niobium gallium carbide (Nb2GaC) [R-3m]
functional: RPA@r²SCAN
formation energy from the elements: -0.5 eV per atom

Au2CuSn [Fm-3m], at 4 GPa
functional: r²SCAN
DOS within ~0.2 eV of EF: 0.256 states/eV per atom
Fermi velocity averaged over the Fermi surface: 9.995 10⁵ m/s

UBiTe [P4/nmm], +3% biaxial strain in the (001) plane, other dimensions held
functional: HISS
computed band gap Eg: 0.0 eV

URuGa5 [P4/mmm], +3.6% shear, axes [110] and [001]
functional: LDA
remark: not the ground state
magnetization M: 0.2 μB/atom

Cd5Hg3Se6Te2 [R3m], uniaxial [1-100] strain of -1.5%
functional: HISS
computed band gap Eg: 0.5 eV

TiCu5 [F-43m], uniaxial [110] strain of +0.5%
functional: PBEsol
V/N: 12 Å3/atom

BiNbO4 [Cmcm]
functional: PBEsol
V/N: 17 Å3/atom
experiment: BiNbO4 (P-1): volume 13.55 Å³/atom (diffraction)

Ti2Co4GaAl [I-4m2]
functional: PBEsol
formation energy from the elements: -0.5 eV per atom

LaF3 [P63/mmc], +1% uniaxial strain along [0001]
functional: PBEsol
mean strain normal to the load axis: -0.202 %

ordered ZnSe0.125Te0.875 [Pmm2]
functional: MACE-MPA-0 (machine-learned potential)
bulk elastic modulus: 46 GPa

Ba2SrMoO6 [Fm-3m]
functional: r²SCAN
remark: doubtful
hole conductivity effective mass (directional harmonic mean): 1.978 m₀

Sn2P3O10 [Cm]
functional: r²SCAN
b-axis length: 14.59 Å
c: 4.836 Å
density: 4.170 g/cc
average nearest-neighbour interatomic distance: 1.609 Å
lattice parameter β (conventional cell): 99.73 deg

BaPtIrGa2 [I-4m2]
functional: r²SCAN
V/N: 21 Å3/atom

TiCoNiAl [P4/nmm]
functional: r²SCAN
remark: doubtful: it includes the strain energy of another functional's geometry
total energy with respect to the F-43m-ordered phase: 138.9 meV atom⁻¹

Pb5SO8 [P21/c], -2% biaxial strain parallel to (001)
functional: GW (G0W0@PBE)
computed smallest valence-to-conduction band gap at the same k-point: 3.106 eV

Mg4RhCu2Ag [R-3m]
functional: SevenNet-0 (machine-learned potential)
V/N: 16 Å3/atom

GaAl3As4 [R3m], -2% biaxial strain in the (0001) plane
functional: WC
E_strain: 9.312 meV atom⁻¹
mean in-plane normal stress in the tension-positive convention: -3.347 GPa

hafnium triselenide (HfSe3) [P21/m], -3% biaxial strain parallel to (001)
functional: r²SCAN+D3(BJ)
longest Hf bond length in the first coordination shell: 2.803 Å
perpendicular strain ε⊥ along the (001) normal: 1.425 %

Mn2FeAs [F-43m], +3% biaxial strain parallel to (110)
functional: LDA
magnetization M: 0.7 μB/atom

μ-Nb7Ni6, under 10 GPa
functional: PBEsol
DOS within ~0.4 eV of EF: 0.960 states/eV per atom

Zn3Sn2Se2Te3 [C2/m]
functional: LDA
formation energy from the elements: -0.2 eV per atom

Zr3TaC2N2 [R-3m], +2% biaxial strain in the (0001) plane, other dimensions held
functional: PET-OMat-S (machine-learned potential)
E_strain: 16.71 meV atom⁻¹
mean in-plane normal stress in the tension-positive convention: 10.65 GPa

TaZn [P4/nmm]
functional: BLYP
formation energy from the elements: 0.1 eV per atom

Y2AsPO6 [R3m]
functional: r²SCAN
remark: doubtful
hole conductivity effective mass (directional harmonic mean): 7.371 m₀